Computed values

Crystal & Symmetry & System & Theory & Remark & Result & experiment \\
\hline
SrSnSe2 & R-3m & - & DFT-PBEsol & - & E$_{form}$ -1.21 eV/atom & - \\
ZnAlInO$_4$ & R3m, rhombohedral & - & DFT (r2SCAN) & - & V/N 11.2 A^3/atom & - \\
SnK$_2$H$_6$ & Fm-3m, cubic & - & MACE-MPA-0 (machine-learned potential) & - & longitudinal acoustic velocity (polycrystalline average) 2.839 km/s; transverse wave speed c$_T$ in a polycrystalline solid 1.415 km/s; elastic Debye temperature θ$_D$ 188.7 K & - \\
Al$_3$AgTi$_2$ & Cmmm, orthorhombic & - & DFT-PBEsol & without LO-TO splitting & highest Γ-point phonon frequency 337 1/cm & - \\
Na$_2$RbH$_3$ & Immm, orthorhombic & +1.5% [001] uniaxial strain, lateral dimensions fixed & hybrid DFT (HSE06) & without LO-TO splitting & highest Γ-point phonon frequency 856 1/cm & - \\
TaNbTiN3 & Amm2 & - & DFT-PBEsol & - & calculated band gap E$_g$ 0.00 eV & - \\
NbSnO4 & P213 & - & r2SCAN+rVV10 & - & V/N 14.3 A^3/atom & - \\
calcite LuBO$_3$ & - & - & TM & - & V/N 11.4 A^3/atom & volume = 11.31 Å³/atom (diffraction) \\
Cu$_5$Co & Cmmm, orthorhombic & - & DFT (r2SCAN) & - & net spin moment 0.29 Bohr magnetons per atom & - \\
NaF & I4/mmm, tetragonal & - & r2SCAN+rVV10 & - & ρ 2.204 g/cm3; unit-cell edge length a 3.162 Å & NaF (Fm-3m): density = 2.805 g/cm³ (single crystal, 298 K) \\
Al$_5$In$_2$As$_6$Sb & R3m, rhombohedral & - & MACE-MPA-0+D3(BJ) (machine-learned potential) & - & Voigt–Reuss–Hill shear modulus 26.29 GPa; E$_{VRH}$ 70.34 GPa; second-order elastic constant C$_{11}$ 115.0 GPa; second-order elastic constant C$_{12}$ 52.43 GPa; second-order elastic constant C$_{13}$ 47.51 GPa; second-order elastic constant C$_{33}$ 126.8 GPa & - \\
rhombohedral KNbO3 & R3m & +0.8% biaxial strain in the (11-20) plane & DFT (r2SCAN) & - & c 7.041 Å; ρ 4.544 g/cm3; ⟨d$_{NN}$⟩ 2.063 Å; shortest bond length from K to its first coordination sphere 2.764 Å; maximum distance from K to its first-shell neighbors 2.960 Å; relative change in the (11-20) interplanar spacing -0.483 % & unstrained KNbO3 (Amm2): density = 4.59 g/cm³ (298 K) \\